DFT results

## monoclinic Ag$_2$VF$_6$ [P2$_1$/c, no. 14]
r2SCAN+U results
V/N: 14 Å^3/atom

## monoclinic C$_6$H$_5$O$_3$N [P2$_1$/m, no. 11]
r2SCAN+rVV10 results
V/N: 9 Å^3/atom
measured: volume = 9.91 Å³/atom (125 K, diffraction)

## trigonal KCeVCl$_6$ [P-31c, no. 163]
r2SCAN+U+rVV10 results
V/N: 29 Å^3/atom

## orthorhombic Zr$_2$Rh$_3$Ir$_3$ [Pmmm, no. 47]
r2SCAN results
V/N: 15 Å^3/atom

## monoclinic KH$_2$PO$_4$ [P2$_1$/c, no. 14]
r2SCAN results
V/N: 12 Å^3/atom
measured: KH2PO4 (Fdd2): volume = 11.85 Å³/atom (diffraction)

## LaPdPtIn2 [P4/nmm]
r2SCAN results
V/N: 23 Å^3/atom

## cubic Sr$_3$LaAu$_4$ [Im-3m, no. 229]
r2SCAN results
V/N: 27 Å^3/atom

## YCr3O9 [P1]
r2SCAN+U results
V/N: 13 Å^3/atom

## orthorhombic Tl$_2$MnBr$_3$Cl [Immm, no. 71]
r2SCAN+U+rVV10 results
V/N: 30 Å^3/atom

## orthorhombic MgThN$_2$ [Pnma, no. 62]
r2SCAN results
V/N: 14 Å^3/atom

## BaZnCoF6 [C2/c]
r2SCAN+U results
V/N: 16 Å^3/atom

## orthorhombic Mn$_3$Ru [Immm, no. 71]
r2SCAN results
V/N: 14 Å^3/atom

## monoclinic Zr$_5$MoN$_6$ [C2/m, no. 12]
r2SCAN results
V/N: 12 Å^3/atom

## ZnF2·2H2O [C2/m]
r2SCAN+rVV10 results
V/N: 8 Å^3/atom

## K2CePa2Se6 [C2/m]
r2SCAN+rVV10 results
V/N: 33 Å^3/atom

## Li2Tl2ThS4 [C2/m]
r2SCAN results
V/N: 24 Å^3/atom

## orthorhombic Sr$_2$AgZn [Amm2, no. 38]
r2SCAN results
V/N: 32 Å^3/atom

## rhombohedral K$_4$AgPu$_3$Se$_8$ [R-3m, no. 166]
r2SCAN+rVV10 results
V/N: 29 Å^3/atom

## rhombohedral Hf$_2$V$_3$Ga [R-3m, no. 166]
r2SCAN results
V/N: 17 Å^3/atom

## YMgZr2N [P4/mmm]
r2SCAN results
V/N: 20 Å^3/atom

## trigonal AgPt$_2$S$_3$ [P-3m1, no. 164]
r2SCAN results
V/N: 19 Å^3/atom

## trigonal RbNaZrCl$_6$ [P-31c, no. 163]
r2SCAN+rVV10 results
V/N: 31 Å^3/atom

## orthorhombic Y$_3$InS$_6$ [Cmc2$_1$, no. 36]
r2SCAN results
V/N: 24 Å^3/atom

## CsY(SO4)2 [P-3]
r2SCAN results
V/N: 18 Å^3/atom